Simulation summary

When reedmergnerite (BNaO8Si3) is calculated with HSEsol, the calculated smallest direct gap is 7.22 eV.

We ran r²SCAN+D3 on tetragonal ADA (AsH6NO4) and found that its mean atomic volume is 9.1 Å³ per atom. As measured, it has a volume of 9.53 Å³/atom (diffraction).